First-principles data

## Zn2GaO2N [P63mc]
r2SCAN+rVV10 results
bulk modulus K: 169 GPa

## Al<sub>2</sub>Sn<sub>2</sub>Sr<sub>3</sub> [Immm]
DFT (r2SCAN) results
bulk modulus K: 39 GPa

## α-GaHO<sub>2</sub>
r2SCAN+rVV10 results
bulk modulus K: 148 GPa

## Zr2Se [P63/mmc]
DFT (r2SCAN) results
bulk modulus K: 112 GPa

## cubic perovskite CoO<sub>3</sub>Sr
DFT (r2SCAN) results
bulk modulus K: 158 GPa

## Ba2CaP2 [P21/c]
r2SCAN+rVV10 results
bulk modulus K: 36 GPa

## Ti2SbP [P63/mmc]
DFT (r2SCAN) results
bulk modulus K: 121 GPa

## thortveitite-type O<sub>7</sub>Sc<sub>2</sub>Si<sub>2</sub>
DFT (r2SCAN) results
bulk modulus K: 173 GPa

## CsCl-type GaRu
DFT (r2SCAN) results
bulk modulus K: 227 GPa

## CoCuSc<sub>2</sub>Sn<sub>2</sub> [Pmc2<sub>1</sub>]
DFT (r2SCAN) results
bulk modulus K: 90 GPa

## Ni<sub>2</sub>Rh [Cmcm]
DFT (r2SCAN) results
bulk modulus K: 228 GPa

## nickelphosphide (Ni<sub>3</sub>P)
DFT (r2SCAN) results
bulk modulus K: 221 GPa
experiment: bulk modulus = 195 GPa (schreibersite, 298 K, isothermal, third-order Birch-Murnaghan fit, powder and single-crystal data, synchrotron XRD compression)

## orthorhombic CoMnSi [Pnma]
DFT (r2SCAN) results
bulk modulus K: 168 GPa

## Al<sub>6</sub>La<sub>4</sub>O<sub>15</sub> [C2/c]
DFT (r2SCAN) results
bulk modulus K: 87 GPa

## CaLi<sub>2</sub>Zn<sub>4</sub> [I4/mmm]
DFT (r2SCAN) results
bulk modulus K: 47 GPa

## Zr6ZnTl [Pm-3]
DFT (r2SCAN) results
bulk modulus K: 102 GPa

## CdSe<sub>8</sub>Zn<sub>7</sub> [F-43m]
DFT (r2SCAN) results
bulk modulus K: 63 GPa

## ScSe<sub>5</sub> [Cmcm]
DFT (r2SCAN) results
bulk modulus K: 21 GPa

## BGaNi<sub>2</sub>O<sub>5</sub> [Pbam]
r2SCAN+U results
bulk modulus K: 198 GPa

## BiLa<sub>3</sub>O<sub>6</sub> [Ia-3]
DFT (r2SCAN) results
bulk modulus K: 118 GPa

## ZrCuSiP [P4/nmm]
DFT (r2SCAN) results
bulk modulus K: 146 GPa

## Ag<sub>2</sub>GeTe<sub>3</sub> [Imm2]
r2SCAN+rVV10 results
bulk modulus K: 47 GPa

## AsGeLa<sub>2</sub> [Cmcm]
DFT (r2SCAN) results
bulk modulus K: 66 GPa

## ZnTe [F-43m]
DFT (r2SCAN) results
bulk modulus K: 50 GPa
experiment: bulk modulus = 52 GPa (zincblende, powder, high-pressure XRD)

## S<sub>4</sub>SnZn<sub>2</sub> [I-42m]
DFT (r2SCAN) results
bulk modulus K: 42 GPa

## In<sub>5</sub>Zn<sub>2</sub>Zr<sub>4</sub> [P2/m]
DFT (r2SCAN) results
bulk modulus K: 98 GPa

## Mn3Fe3Ga2 [P-4m2]
DFT (r2SCAN) results
bulk modulus K: 112 GPa

## N<sub>3</sub>TaTh [Pnma]
DFT (r2SCAN) results
bulk modulus K: 257 GPa

## LaN<sub>2</sub>Ti [Pmmn]
DFT (r2SCAN) results
bulk modulus K: 170 GPa

## Mn<sub>2</sub>NbNi<sub>9</sub> [P4/mmm]
DFT (r2SCAN) results
bulk modulus K: 199 GPa

## AlInTe<sub>3</sub> [Cc]
r2SCAN+rVV10 results
bulk modulus K: 26 GPa

## Lu5Ge3 [P63/mcm]
DFT (r2SCAN) results
bulk modulus K: 83 GPa